First-principles data

Ca₂TiNbO₆ (No. 11), (001) face, 2 O termination above Ca; r2SCAN meta-GGA; work function: 3.54 eV
VSbO₄ (No. 109); r2SCAN meta-GGA; calculated least direct gap: 0.69 eV; calculated band gap with spin-orbit coupling: 0.13 eV
cubic V₃Si, (110) face, Si termination above V; r2SCAN meta-GGA; work function: 4.89 eV; vs measured: V3Si (A15 (beta-tungsten structure), Pm-3n): work function = 4.4 eV ((001) face, previous measurement quoted)
WMoSe4 (P-6m2), Re on Mo's site; r2SCAN+rVV10 with HSE06 band edges; zero phonon line (hole capture at charge 0): 0.91 eV; relaxation energy (hole capture at charge 0): 0.18 eV; mean phonon energy (hole capture at charge 0): 20 meV; lower bound on the Huang Rhys factor (hole capture at charge 0): 9.1; classical barrier to nonradiative capture (hole capture at charge 0): 0.74 eV; emission peak if radiative (hole capture at charge 0): 0.73 eV